Formula	Space group	System	Theory	Atomic volume [Å^3/atom]	lab value
rhombohedral ordered Ge₀.₂₅Si₀.₇₅	R3m, rhombohedral	-1.5% biaxial strain in the (0001) plane	r²SCAN+rVV10	20.2	-
rock-salt SiC	Fm-3m	+3% biaxial strain in the (001) plane	GFN1-xTB (tight binding)	9.6	unstrained SiC (R3m): volume 10.33 Å³/atom (diffraction)
Sr2ZrSnO6	P4/mmm	-	AM05	13.9	-
tetragonal Ga1 Hg4 Ni5	P4/m, tetragonal	-	PBE	15.2	-
monoclinic ordered Sn₀.₆₂₅Ge₀.₃₇₅	Cm, monoclinic	Cm order with 62% unlike pairs	GFN1-xTB (tight binding)	29.6	-
InGaAl2N4	Cm	-0.8% biaxial strain in the (001) plane	PET-OMAD-S+D3(BJ) (machine-learned potential)	11.6	-
Heusler MnNi₂Sn	-	-	LDA	12.8	volume 13.85 Å³/atom (diffraction)
hexagonal ordered Hf₀.₅Ti₀.₅O	P6̄, hexagonal	-	PBEsol	11.2	-
Ga2Al3Sb5	Cm	-1.5% biaxial strain in the (001) plane	PET-OMat-S (machine-learned potential)	29.6	-
orthorhombic Ge1 O8 Ti1 Zr2	Pmm2, orthorhombic	-	MACE-MPA-0 (machine-learned potential)	11.0	-
monoclinic In1 N4 Sc2 Y1	P2/m, monoclinic	-1% uniaxial strain along [001]	r2SCAN	12.5	-
anatase-type SnO₂	I4₁/amd, tetragonal	+1.2% biaxial strain in the (001) plane	revPBE+D3(BJ)	14.1	unstrained SnO2 (P42/mnm): volume 11.97 Å³/atom (diffraction)
SnGeO4	Pmn21	+2% biaxial strain in the (010) plane	vdW-DF-cx	11.3	-
orthorhombic Si4 Ta1 Ti2 Zr1	Pmm2, orthorhombic	at 6 GPa	PET-OMat-S (machine-learned potential)	15.4	-
tetragonal Co1 Fe2 Ni1	P4/mmm, tetragonal	-	PBEsol	11.0	-
rhombohedral Ga1 In1 O4 Zn1	R3m, rhombohedral	+2.4% biaxial strain in the (0001) plane	PET-OMAD-S (machine-learned potential)	12.0	-
trigonal ordered Zn₀.₅Cd₀.₅Te	P3m1, trigonal	-0.75% uniaxial strain along [11-20]	bond-order (force field)	30.6	-
Cs3Cu8Se6	C2/m	+0.5% biaxial strain in the (001) plane	PET-OMat-S (machine-learned potential)	23.0	unstrained Cs3Cu8Se6 (C2/m): volume 22.98 Å³/atom (diffraction)
orthorhombic Al1 As1 In1 P1	Pmm2, orthorhombic	+2% uniaxial strain along [100]	PBE	25.1	-
3R-GaSe	-	+2% biaxial strain in the (0001) plane	PBE+D3(BJ)	25.2	unstrained GaSe (P63/mmc): volume 24.13 Å³/atom (diffraction)
NbWTe4	P-6m2	+2% biaxial strain in the (0001) plane	rev-vdW-DF2	26.7	-
CrI2	P21	-3% uniaxial strain along [100]	PBE+D3(BJ)	31.0	unstrained CrI2 (Cmc21): volume 33.43 Å³/atom (diffraction)
orthorhombic Ge2 Ni1 Pd1	Pmc2₁, orthorhombic	-	SevenNet-l3i5 (machine-learned potential)	15.1	-
rhombohedral Ag1 Bi2 Co1 Y2	R3m, rhombohedral	+2% biaxial strain in the (0001) plane	PBEsol	24.1	-
rhombohedral In2 S1 Si1	R3m, rhombohedral	-	SevenNet-0 (machine-learned potential)	28.5	-
cubic Ag2O	Pn-3m	-	PBEsol	17.3	volume 17.98 Å³/atom (diffraction)
orthorhombic Al1 Ga1 In1 Sb3	Imm2, orthorhombic	-	PBEsol	30.7	-
chalcopyrite AgGaSe₂	-	-2.4% biaxial strain in the (001) plane	CHGNet 0.3.0 (machine-learned potential)	25.7	unstrained AgGaSe2 (I-42d): volume 24.42 Å³/atom (diffraction)
hexagonal Ni1 Si1	P6₃/mmc, hexagonal	started as NiAs type	MACE-MPA-0 (machine-learned potential)	12.7	Ni1 Si1 (Pnma): volume 12.09 Å³/atom (diffraction)
HfRuVN3	I4mm	-	PBEsol	10.1	-
trigonal ordered Sc₀.₅In₀.₅N	P3m1, trigonal	-	LDA	14.2	-
hexagonal close-packed Ca	-	-	LDA	38.5	Ca (Fm-3m): volume 43.63 Å³/atom (299 K, diffraction)